Simulation summary

| Compound | Symmetry | System | Method | Remark | Atomic volume [A^3/atom] | lab value |
|---|---|---|---|---|---|---|
| Fe5Al4Si | P4/mmm | - | PET-OMat-S (machine-learned potential) | - | 11.6 | - |
| Pb₅Si₂C | P3m1, no. 156 | - | SevenNet-0 (machine-learned potential) | - | 28.0 | - |
| YOI (yttrium oxide iodide) | R3̄m, no. 166 | - | r2SCAN+D3(BJ) | - | 23.5 | - |
| chalcopyrite magnesium silicon diphosphide | - | - | r2SCAN+D3(BJ)-ATM | - | 20.6 | volume 20.65 Å³/atom (diffraction) |
| magnesite (magnesium carbonate) | - | biaxially strained by +1.5% in the (0001) plane | WC | - | 9.6 | unstrained MgCO3 (R-3c): volume 9.32 Å³/atom (diffraction) |
| PdPtAgGa | I4/mmm, no. 139 | - | r2SCAN meta-GGA | - | 15.3 | - |
| Cu₂CdGeTe₂Se₂ | Fmm2, no. 42 | - | HSE06 hybrid DFT | - | 26.1 | - |
| Ti₅Al₂ | C2/m, no. 12 | 12 GPa | EAM (force field) | doubtful: it relaxed to a cell whose proportions differ from the given one's by over 8% | 15.7 | - |
| Cd3Hg3S2Se4 | P-3m1 | - | PET-OMat-S (machine-learned potential) | - | 23.1 | - |
| pseudocubic Si₃P₄ | P4̄3m, no. 215 | biaxially strained by -0.75% in the (110) plane | r2SCAN meta-GGA | - | 18.5 | - |
| TaNbCo₆Al₄ | I4/mmm, no. 139 | biaxially strained by -1.5% in the (001) plane | r2SCAN meta-GGA | - | 11.9 | - |
| rock-salt CaSe | Fm-3m | +1% uniaxial strain along [111] | DFT-LDA | - | 24.5 | - |
| Hg3Zn3SeTe5 | P3m1 | - | PET-MAD-S 1.6 (machine-learned potential) | - | 31.0 | - |
| AgCu₂SbSe₄ | I4̄2m, no. 121 | - | DFT (PBEsol) | - | 23.5 | - |
| PbSc₂HfO₆ | R3, no. 146 | - | DFT (PBEsol) | - | 12.8 | - |
| TiSiC2 | P-4m2 | +0.8% uniaxial strain along [100] | SCAN+rVV10 | - | 11.7 | - |